{"formula": "LiScPdSn", "sg": "F-43m", "xc": "DFT-PBE", "average volume per atom [Å³/atom]": 17.4}
{"formula": "Ir2Zn3", "sg": "R-3m", "xc": "DFT (r2SCAN)", "average volume per atom [Å³/atom]": 13.9}
{"formula": "Lu2Sc3Pd5Bi5", "sg": "I-4m2", "xc": "r2SCAN+rVV10", "average volume per atom [Å³/atom]": 22.8}
{"formula": "BeSiN2", "sg": "P4_12_12", "xc": "DFT (r2SCAN)", "average volume per atom [Å³/atom]": 8.7, "measured": "BeSiN2 (Pna21): volume = 8.36 Å³/atom (diffraction)"}
{"formula": "KNiRuF6", "sg": "P1", "xc": "DFT (r2SCAN)", "average volume per atom [Å³/atom]": 15.5}
{"formula": "AgNbI6", "sg": "C2221", "xc": "r2SCAN+rVV10", "average volume per atom [Å³/atom]": 37.2}
{"formula": "NaCl-type TlI", "xc": "DFT (r2SCAN)", "average volume per atom [Å³/atom]": 43.8, "measured": "TlI (Pm-3m): volume = 36.99 Å³/atom (diffraction)"}
{"formula": "Ni2In-type MnCoSi", "sg": "P63/mmc", "xc": "DFT (r2SCAN)", "average volume per atom [Å³/atom]": 11.6, "measured": "MnCoSi (Pnma): volume = 12.34 Å³/atom (diffraction)"}
{"formula": "NaCaBi", "sg": "F-43m", "xc": "r2SCAN+rVV10", "average volume per atom [Å³/atom]": 34.4}
{"formula": "CePtSi", "sg": "Imm2", "xc": "DFT (r2SCAN)", "average volume per atom [Å³/atom]": 20.0}
{"formula": "V3GaN", "sg": "Cmcm", "case": "no spin", "xc": "DFT (r2SCAN)", "average volume per atom [Å³/atom]": 11.8}
{"formula": "NaCoF3", "sg": "Pnma", "xc": "DFT (r2SCAN)", "average volume per atom [Å³/atom]": 11.6, "measured": "volume = 11.83 Å³/atom (293 K, diffraction)"}
{"formula": "YMg3N3", "sg": "R-3m", "xc": "DFT (r2SCAN)", "average volume per atom [Å³/atom]": 13.1}
{"formula": "La2InGa2", "sg": "Pbam", "xc": "DFT (r2SCAN)", "average volume per atom [Å³/atom]": 26.7}
{"formula": "NaBaPtH3", "sg": "P6_3/mmc", "xc": "hybrid DFT (HSE06)", "average volume per atom [Å³/atom]": 16.3}
{"formula": "HgV2O6", "sg": "C2/m", "xc": "r2SCAN+rVV10", "average volume per atom [Å³/atom]": 12.0, "measured": "HgV2O6 (Pbca): volume = 11.69 Å³/atom (293 K, diffraction)"}
{"formula": "PtZrSe2S2", "sg": "R-3m", "xc": "r2SCAN+rVV10", "average volume per atom [Å³/atom]": 23.0}
{"formula": "CeRu3Ga2", "sg": "P6/mmm", "xc": "DFT (r2SCAN)", "average volume per atom [Å³/atom]": 17.3}
{"formula": "Mn5CoGa2", "sg": "Pmm2", "xc": "DFT (r2SCAN)", "average volume per atom [Å³/atom]": 13.8}
{"formula": "HfPdSb", "sg": "Pnma", "xc": "DFT-PBE", "average volume per atom [Å³/atom]": 19.7}
{"formula": "Na4Ra2SnAs4", "sg": "P61", "xc": "r2SCAN+rVV10", "average volume per atom [Å³/atom]": 31.1}
{"formula": "Ar4CsKTe", "sg": "R3m", "xc": "DFT (r2SCAN)", "average volume per atom [Å³/atom]": 49.6}
{"formula": "ordered CuI0.5Br0.5", "sg": "I-42d", "xc": "r2SCAN+rVV10", "average volume per atom [Å³/atom]": 24.4}
{"formula": "NaYPt", "sg": "F-43m", "xc": "DFT-PBE", "average volume per atom [Å³/atom]": 25.5}